DFT-PBE gives Ir₂PtNiSi₄ (Pm) (+4.5% [001] uniaxial strain) a cell volume per atom of 14.4 A^3/atom.

PBE+D3 gives CdZn₃S₂Te₂ (Cmm2) ((010) in-plane biaxial strain of -1%) a cell volume per atom of 25.5 A^3/atom.

DFT-PBEsol predicts that Pb₂TiSnO₆ (P4/mmm) has a cell volume per atom of 12.8 A^3/atom.

DFT-PBEsol gives In₂Al₂PAs₃ (Cm) (-1.6% [010] uniaxial strain) a cell volume per atom of 24.5 A^3/atom.

DFT-PBEsol gives TiMoAl₄ (Amm2) ((010) in-plane biaxial strain of -1%) a cell volume per atom of 15.1 A^3/atom.

PET-OMat-S (machine-learned potential) gives TaWC2 (R-3m) (+2.4% uniaxial strain along [0001]) a cell volume per atom of 10.9 A^3/atom.

DFT-PBE gives C15 ScAl₂ (pressure: 9 GPa) a cell volume per atom of 16.7 A^3/atom.

PET-MAD-S 1.6+D3(BJ) (machine-learned potential) predicts that ScGaZnO4 (R3m) has a cell volume per atom of 11.2 A^3/atom.

rigid-ion Morse (force field) gives Mg3Zn5O8 (P3m1) (P3m1 order with 25% unlike pairs) a cell volume per atom of 11.8 A^3/atom.

DFT-PBEsol gives Fe (Fm3̄m) (remark: doubtful) a cell volume per atom of 9.8 A^3/atom. Measurements on Fe (Im-3m) find a volume of 11.77 Å³/atom (300 K, diffraction).

DFT-PBE predicts that ZrHf₂NbN₄ (Cmmm) has a cell volume per atom of 11.5 A^3/atom.

DFT-PBEsol predicts that ScAgCdAl (F-43m) has a cell volume per atom of 18.3 A^3/atom.

PET-OMat-S (machine-learned potential) predicts that rock-salt BaSe (+1.2% [111] uniaxial strain) has a cell volume per atom of 37.6 A^3/atom. When unstrained BaSe (Fm-3m) is measured, the volume is 35.94 Å³/atom (diffraction).

MACE-MPA-0 (machine-learned potential) predicts that AgCu₄In (P6̄m2) has a cell volume per atom of 14.9 A^3/atom.

EAM (force field) predicts that Fe2CoPd5 (P4/mmm) has a cell volume per atom of 13.7 A^3/atom.

PET-OMat-S (machine-learned potential) predicts that Heusler Ni2MnSb (Fm-3m) has a cell volume per atom of 13.8 A^3/atom. In the lab, it shows a volume of 13.50 Å³/atom (diffraction).

PBE+U gives NiIn2F8 (P21/c) a cell volume per atom of 13.7 A^3/atom.

rigid-ion Morse (force field) predicts that MgZn5O6 (P3m1) (+3% biaxial strain in the (10-10) plane) has a cell volume per atom of 12.0 A^3/atom.

SevenNet-0 (machine-learned potential) gives Al₂O₂Se (I4/mmm) a cell volume per atom of 12.4 A^3/atom.

rev-vdW-DF2 gives SnZnS₂ (R3̄m) (+1% [0001] uniaxial strain) a cell volume per atom of 25.1 A^3/atom.

DFT-r2SCAN predicts that Nb₃VC₂ (P3m1) has a cell volume per atom of 13.3 A^3/atom.

DFT-r2SCAN predicts that Na₂TaNbO₆ (P4/mmm) has a cell volume per atom of 12.3 A^3/atom.

rVV10 gives PbGeSe₃ (P3m1) a cell volume per atom of 26.2 A^3/atom.

MACE-MPA-0 (machine-learned potential) gives Au2CuSn3 (C2/m) (+2% uniaxial strain along [010]) a cell volume per atom of 22.5 A^3/atom.

DFT (LDA) predicts that SrTiO₃ (R3m) ((112̄0) in-plane biaxial strain of +1.5%) has a cell volume per atom of 11.8 A^3/atom. Experimentally, unstrained SrTiO3 (Pm-3m) has a volume of 11.91 Å³/atom (diffraction).

DFT-PBE gives rutile TiO₂ (P4₂/mnm) (pressure: 4.5 GPa) a cell volume per atom of 10.5 A^3/atom. When TiO2 (P42/mnm) at ambient pressure is measured, the volume is 10.41 Å³/atom (diffraction).

PET-MAD-S 1.6 (machine-learned potential) gives Ag₅CdSn₂ (Pmm2) a cell volume per atom of 19.4 A^3/atom.

SevenNet-l3i5 (machine-learned potential) gives Cu2RhCoAl4 (P4/mmm) a cell volume per atom of 12.9 A^3/atom.

DFT-PBEsol predicts that TlCl (Cmcm) has a cell volume per atom of 29.0 A^3/atom. As measured, TlCl (Pm-3m) has a volume of 29.68 Å³/atom (diffraction).

DFT (LDA) predicts that MnHg (Pm-3m) has a cell volume per atom of 16.0 A^3/atom. Measurements on MnHg (Pm-3m) find a volume of 18.38 Å³/atom (diffraction).

MACE-MPA-0 (machine-learned potential) gives Cd₄HfSnO₈ (P2/m) ((010) in-plane biaxial strain of +1%) a cell volume per atom of 13.5 A^3/atom.

DFT (LDA) predicts that SnSi₂CGe₂ (P3m1) has a cell volume per atom of 18.7 A^3/atom.